Simulation summary

Task: estimate the GGA-PBEsol result for the (010) surface of PdSe2 (Pa-3) (9.4 Å film) (remark: doubtful: it includes the strain energy of another functional's geometry).
Answer: surface energy per unit area 0.47 J/m²

Task: estimate the GGA-PBE result for a (11-20)-oriented surface of w-BN (P63mc, No. 186) (3.8 Å film).
Answer: calculated direct gap E_g,dir 2.725 eV
In the lab, BN (hexagonal (layered), P63/mmc) shows a smallest direct gap of 6.42 eV (film, 300 K, photocurrent excitation spectroscopy).